First-principles data

With DD-RSH-CAM, we obtain for zinc monoselenide (space group P4$_2$/mnm, tetragonal) (+0.75% isotropic strain within the (100) plane) a calculated minimum direct energy gap of 2.856 eV. Measurements on unstrained ZnSe (F-43m) find a band gap of 2.82 eV.

With TM, we obtain for Al$_3$Ga$_3$InAs$_7$ (space group R3m, rhombohedral) (in the unit cell of InGa$_3$Al$_3$P$_7$) a calculated minimum direct energy gap of 1.143 eV.

With r2SCAN meta-GGA, we obtain for WMo2S6 (space group P-6m2) a calculated minimum direct energy gap of 1.599 eV.

Calculations on ordered PbI$_{1.5}$Br$_{0.5}$ (space group P$\bar{3}$m1, trigonal) (in the unit cell of Ba$_2$I$_3$Br) with HSE06 hybrid DFT yield a calculated minimum direct energy gap of 2.209 eV and a hole conductivity effective mass (directional harmonic mean) of 1.345 m₀.

Calculations on Zn$_4$Be$_3$S$_5$Se$_2$ (space group R3m, rhombohedral) with HSE06 hybrid DFT yield a calculated minimum direct energy gap of 3.799 eV.

With HSE06 hybrid DFT, we obtain for Sn$_2$CaTe$_3$ (space group P$\bar{3}$m1, trigonal) a calculated minimum direct energy gap of 0.951 eV and a hole conductivity effective mass (directional harmonic mean) of 0.147 m₀.

Calculations on IrSbTe (space group Pmn2$_1$, orthorhombic) (in the unit cell of IrAsTe) with r2SCAN meta-GGA yield a calculated minimum direct energy gap of 1.185 eV.

Calculations on delta-gallium monoselenide (space group P6$_3$mc, hexagonal) with RS-DDH yield a calculated minimum direct energy gap of 1.902 eV. Measurements on GaSe (P63mc) find a band gap of 3.0 eV (film, 2 layers, 77 K, scanning tunnelling spectroscopy).

With PBEsol+D3, we obtain for C$_4$H$_9$NO$_4$Se (space group Pc, monoclinic) a calculated minimum direct energy gap of 4.047 eV.

Calculations on Bi$_2$Au$_2$NaRb$_3$ (space group Pm, monoclinic) with HSE06 hybrid DFT yield a calculated minimum direct energy gap of 1.173 eV.

Calculations on CS2 (space group Pnma) with rVV10 yield a calculated minimum direct energy gap of 2.791 eV.

With HSE06 hybrid DFT, we obtain for BaSrTi2O6 (space group P4/mmm) a calculated minimum direct energy gap of 3.474 eV. As measured, BaSrTi2O6 (alloy, Pm-3m) has a smallest direct gap of 3.96 eV (film, optical transmittance).